Nb₆TeSe (space group Pm3̄) by HSE06 → bulk modulus 175 GPa
In3Al2P5 (space group R3m) by PBEsol → bulk modulus 74 GPa
SnGe₂S₆ (space group Fdd2) by PBEsol → bulk modulus 9 GPa
Pb₃Zn₂Se₂Te₃ (space group Cm) by MACE-MPA-0 (machine-learned potential) → bulk modulus 17 GPa
Ge₃C (space group R3m) by PET-OMat-S (machine-learned potential) → bulk modulus 82 GPa
NbV₃O₁₀ (space group Pm) by rVV10 → bulk modulus 99 GPa
BaRuRhP₂ (space group I4̄m2) by MACE-MPA-0 (machine-learned potential) → bulk modulus 78 GPa
IrPtAg2Cu6 (space group Pm) by PBEsol → bulk modulus 182 GPa
Zr3In (space group Pmmm) by PET-OMat-S (machine-learned potential) → bulk modulus 88 GPa
Cd₂Mg₃ZnS₆ (space group P1) by PBEsol → bulk modulus 62 GPa
Zn6HfO8 (space group Fm-3m) by HSE06 → bulk modulus 151 GPa
Zn2GeSiSb4 (space group I-4) by PBEsol → bulk modulus 55 GPa
Ta₂Mo₃W (space group Cmmm) by PET-OMat-S (machine-learned potential) → bulk modulus 241 GPa
Ba₃GeO₅ (space group P4̄3m) by BLYP → bulk modulus 65 GPa
Ba2ScTiO6 (space group Fm-3m) by SevenNet-l3i5 (machine-learned potential) → bulk modulus 142 GPa
RuPd₅ (space group P6̄2m) by SevenNet-l3i5 (machine-learned potential) → bulk modulus 197 GPa
Ca₃ZnO₄ (space group Pm) by MACE-MPA-0 (machine-learned potential) → bulk modulus 80 GPa
Hg₃Ga₃Te₂SeI₃ (space group P31m) by PET-MAD-S 1.6+D3(BJ) (machine-learned potential) → bulk modulus 24 GPa
Sn₂TiSe₆ (space group R3̄) by rVV10 (remark: doubtful: it relaxed to a cell whose proportions differ from the given one's by over 8%) → bulk modulus 38 GPa
Ba₂SrMgS₄ (space group P2/m) by PBEsol → bulk modulus 52 GPa
MnFe₂Al₂In (space group I4/mmm) by PBEsol → bulk modulus 130 GPa
MgAs₂O₆ (space group P3̄1m) by PET-OMAD-S (machine-learned potential) → bulk modulus 138 GPa
TaB₂ (space group Pmmn) by PET-OMAD-S (machine-learned potential) → bulk modulus 240 GPa [observed: TaB2 (AlB2-type hexagonal, P6/mmm): bulk modulus 336.3 GPa (powder, equation of state from high-pressure X-ray diffraction)]
In₂S₂Se (space group I4₁md) by PBEsol → bulk modulus 18 GPa